According to optB86b-vdW, 9R-BaRuO3 (R-3m) has a Ru spin moment of 0.27 Bohr magnetons.
At the LAK level, pyrite-type manganese ditelluride (remark: in its own antiferromagnetic order) shows a magnetic moment of 0.00 μB/atom.
At the LAK level, KSi2P3 (C2/c) shows a lattice parameter a of 10.233 angstrom, a b-axis lattice constant of 10.232 angstrom, a c of 21.057 angstrom and a lattice angle β of 96.99 deg.
According to PBEsol, Cs2HfF6 (P-3m1) has a calculated energy gap of 7.39 eV.
In experiments on Sc2O3 (Ia-3), the band gap is 6.0 eV (approximate). At the r²SCAN with spin-orbit coupling level, cubic scandia (on the r2SCAN structure) shows a calculated E_g^dir of 4.43 eV.
In the lab, Ge3N4 (phase not stated) shows a formation enthalpy of -15.7 kcal/mol, or -0.0973 eV/atom (298 K). At the vdW-DF2 level, gamma-germanium(IV) nitride shows an enthalpy of formation of 0.32 eV/atom.
As measured, RbBi2 (Fd-3m) has a Debye temperature of 127 K (single crystal, calorimetric, low-temperature specific heat). At the r²SCAN+rVV10 level, RbBi2 (Fd-3m) shows a longitudinal wave velocity v_l of 2.51 km s⁻¹, a transverse elastic wave velocity of 1.19 km s⁻¹ and a θ_D of 120 K.
Experimentally, Cu3N (Pm-3m) has a = 3.807 Å (ReO3 type). At the SCAN level, Cu3N (Pm-3m) shows a lattice parameter a of 3.774 angstrom.
According to r²SCANh, normal spinel magnesium aluminum oxide has a calculated E_g^dir of 7.18 eV.
Measurements on Mg2SiO4 (Pnma) find a volume of 10.34 Å³/atom (296 K, diffraction). At the AM05 level, forsterite (Mg2SiO4) (Pnma) shows a volume per atom of 10.5 A^3/atom.
At the r²SCAN+D4 level, AlB2-type hafnium diboride shows an elastic tensor component C33 of 466 GPa, an elastic tensor component C44 of 276 GPa and an elastic tensor component C66 of 284 GPa.
According to revPBE+D3, half-Heusler niobium iron antimonide has a Nb spin moment of 0.00 Bohr magnetons and a Fe spin moment of 0.00 Bohr magnetons.
According to r²SCAN0, LaAu2Ge2 (I4/mmm) has an enthalpy of formation of -0.70 eV/atom.
As measured, Li2MoO4 (R-3) has a volume of 13.49 Å³/atom (150 K, diffraction). According to vdW-DF-cx, phenakite-type dilithium molybdate has a volume per atom of 13.8 A^3/atom.
Experiment gives CuZn (Pm-3m) a Debye temperature of 299 K. According to r²SCAN+D3, B2 CuZn has a longitudinal wave velocity v_l of 4.81 km s⁻¹, a transverse elastic wave velocity of 2.23 km s⁻¹ and a θ_D of 293 K.
Experiment gives MgSiO3 (R-3) a = 4.722, c = 13.56 Å (ilmenite, hexagonal setting, powder X-ray diffraction). According to HSE06+D3, akimotoite (magnesium metasilicate) has a lattice parameter a of 4.692 angstrom and a c of 13.424 angstrom.